Simulation summary

| formula | space group | system | measured | functional | calculated band gap [eV] |
|---|---|---|---|---|---|
| K2Ni3F8 | C2/m | - | - | r²SCAN+U | 4.88 |
| AgMg2AlTe4 | I-42m | - | - | HSEsol | 2.63 |
| BiKO2 | C2/c | - | - | HSE | 2.71 |
| Mg7Ca24SrO32 | Fmmm | - | - | r²SCAN0 | 6.71 |
| MoCr47C48 | P-62m | - | - | GGA-PBEsol | 0.00 |
| monoclinic Ag2Mo2O7 | P21/c | - | Ag2Mo2O7 (P-1): band gap 2.63 eV (diffuse reflectance) | HSE | 3.18 |
| CuSi2 | Fm-3m | - | - | r²SCAN | 0.00 |
| spinel MgRh2O4 | Fd-3m | start: r²SCAN | - | GW (G₀W₀@r²SCAN) | 2.90 |
| AuZn15O12S4 | Cm | - | - | r²SCAN | 0.50 |
| Ta2FeS6 | P1 | - | - | r²SCAN+U+rVV10 | 0.36 |
| InNi9Sb2 | P4/mmm | - | - | r²SCAN | 0.00 |
| Zr4InSr23O32 | Cmmm | - | - | r²SCAN0 | 1.73 |
| CrTe16Se7O56 | Cm | - | - | HSE06+D3 | 3.27 |
| Nb3Sb2Te5 | Pm-3m | - | - | r²SCANh | 0.99 |
| Zn2Ba2B6O13 | P-1 | - | - | r²SCAN+rVV10 | 4.84 |
| AgZn2BO4 | Pmn21 | - | - | DD-RSH-CAM with spin-orbit coupling | 3.66 |